ScAgGe (P31m), neutral silver on the germanium site (next to 3 Ag and 6 Sc), calculated in a cell of 27 atoms by rev-vdW-DF2 -> N(E) within ~0.4 eV of E$_F$ 0.417 states/eV per atom
2H-carborundum (P6$_3$mc), neutral carbon on the silicon site, C-rich case, periodic cell with 48 atoms by DFT (PBEsol) (remark: doubtful: it includes the strain energy of another functional's geometry) -> E$_f$ 2.89 eV
Ga$_6$P$_5$As (P3m1), neutral phosphorus vacancy (site 3 of 5), calculated in a cell of 36 atoms by DFT (PBE) (remark: doubtful) -> total spin magnetic moment of the cell 0.497 μ_B, largest on-site spin moment 0.044 μ_B
(0001) Fe$_2$PtNi$_9$ surface (P$\bar{3}$m1), thickness t = 12.4 Å by r2SCAN meta-GGA (remark: doubtful: it includes the strain energy of another functional's geometry) -> specific surface energy 2.29 J m⁻²
(1 1 0) aluminium antimonide surface (F$\bar{4}$3m), thickness t = 10.9 Å by DFT (PBE) (remark: doubtful: it includes the strain energy of another functional's geometry) -> specific surface energy 0.55 J m⁻²
IrNiGaBi (Pmn2$_1$) by DFT-LDA (remark: doubtful: it includes the strain energy of another functional's geometry) -> formation energy -0.08 eV atom⁻¹
TiAgAl$_2$ (P4/mmm) by DFT (PBEsol) -> volume per atom 15.8 Å³ per atom
Sb$_4$Se$_3$S$_3$, sheet by PET-OMAD-S (machine-learned potential) (remark: doubtful: the cell and its end members may not have kept one structure) -> enthalpy of mixing from the two-dimensional end members Sb$_2$S$_3$ and Sb$_2$Se$_3$ of the same structure type 7.906 meV per atom
Cd$_4$Zn$_2$SSe$_5$ (P3m1), gold-on-zinc substitution (site 2 of 2), 1 out of 6 by DFT (PBEsol) -> substitution energy E$_{sub}$ 2.09 eV
wurtzite cuprous chloride (P6$_3$mc) by PET-MAD-S 1.6 (machine-learned potential) -> volume per atom 19.1 Å³ per atom [measured: volume = 21.25 Å³/atom (diffraction)]
PtPd$_2$ (P$\bar{3}$m1), gallium-on-platinum substitution, 1 out of 9 by DFT (PBEsol) (remark: doubtful) -> N(E) within ~0.4 eV of E$_F$ 1.348 states/eV per atom
TaIrO$_4$ (Pmn2$_1$), antimony-on-tantalum substitution, 12.5% Sb-doped by DFT-LDA -> N(E) within ~0.4 eV of E$_F$ 0.301 states/eV per atom